Computed values

* RhCuAl₂(110) surface (P4/mmm), 8.4 Å film: PBE density of states within about 0.2 eV of the Fermi level 0.428 states/eV per atom
* GaAlO3 (R3c), (11-20) surface, 4.9 Å film: HSE06@PBE ionization energy 8.1 eV
* WTaS₃Se (P3m1): r2SCAN+D3(BJ) density of states within about 0.4 eV of the Fermi level 0.337 states/eV per atom
* HfTiO₄(001) surface (P2₁), 5.1 Å film: PBEsol surface energy 2.5 J/m²
* In2Al3Sb5 (P1): LDA calculated widest gap near the Fermi level 0.233 eV, calculated gap between filled and empty levels 0.233 eV
* HfZrCN (P4/mmm): PBEsol density of states within about 0.4 eV of the Fermi level 0.224 states/eV per atom
* InGa₃Al₂N₆ (P3m1), Cd_Al defect (site 1 of 2), 1 in 6: MACE-MPA-0 (machine-learned potential) substitution energy 4.2 eV
* orthorhombic NiGe (Pnma): PBE lattice constant a 5.401 Å, lattice constant b 3.479 Å, lattice constant c 5.849 Å, density 7.938 g/cm³, mean distance to the nearest neighbour 2.355 Å, shortest distance between two atoms 2.355 Å; vs observed: a = 5.381, b = 3.428, c = 5.811 Å (on the paper's own axes)
* ScAlTaVO₈ (I4̄): HSE06 (remark: doubtful: it includes the strain energy of another functional's geometry) energy of mixing from Sc2TaVO8 and Al2TaVO8 in the I-4 structure 74.36 meV/atom
* CdZnS₂ (P3m1), Liᵢ⁰ defect, 36-atom cell, from the pure elements: LDA (remark: doubtful: it includes the strain energy of another functional's geometry) formation energy 0.0 eV
* Tl3NbSe4 (I-43m): MACE-MPA-0 (machine-learned potential) volume 31 Å³ per atom
* Ru₂CoCuAl₂ (P2/m): LDA density of states within about 0.4 eV of the Fermi level 0.962 states/eV per atom, spin polarisation near the Fermi level -21.35 %, largest spin moment on one atom 0.989 μB
* InGaZnO4 (R3m), neutral O vacancy (next to 1 Ga and 3 Zn), 28-atom cell: PBEsol calculated widest gap near the Fermi level 0.626 eV, calculated gap between filled and empty levels 0.626 eV; vs observed: undoped InGaZnO4 (R-3m): band gap 3.5 eV (single crystal)
* TiBr2Cl2 (P2): vdW-DF-cx (remark: doubtful) electron effective mass 2.64 electron masses
* WSiC₂ (R3m), Al_Si defect, 1 in 7: MACE-MPA-0 (machine-learned potential) substitution energy 0.4 eV
* wurtzite CdSe(101̄0) surface (P6₃mc), 3.8 Å film: WC ionization energy 5.6 eV; vs observed: CdSe (P63mc): ionisation energy 6.6 eV (photoemission threshold)
* ThWB₄ (Cmmm), Mo_W defect, 1 in 4: r2SCAN+rVV10 density of states within about 0.4 eV of the Fermi level 0.309 states/eV per atom
* VCr2SeSTe4, sheet: r²SCAN (remark: not the ground state) magnetic moment 0.7 μB per atom
* La₂WO₆ (R3̄): HSE06@PBE calculated smallest direct gap 4.885 eV
* Bi₃SbTe₆, V_Te⁰ defect (site 5 of 6) in a sheet, 20-atom cell: PBEsol+D3(BJ) (remark: doubtful) electron affinity 4.4 eV
* Sb4S3Te3 (Cm): PBE+D3(BJ) formation energy -0.2 eV per atom
* LaRu2P2 (I4/mmm), (101) surface, 3.8 Å film: r²SCAN (remark: doubtful: it includes the strain energy of another functional's geometry) surface energy 1.6 J/m²
* Ta₂O₅(010) surface (Pmmn), 6.6 Å film: PBE0@PBE calculated band gap 4.4 eV; vs observed: bulk Ta2O5 (phase not stated): band gap 4.0 eV
* PdTe₂(101̄0) surface (P3̄m1), 14.0 Å film: PBEsol mean distance to the nearest neighbour 2.649 Å, distance between the film's outermost nuclei 12.60 Å, shortest distance between two atoms 2.637 Å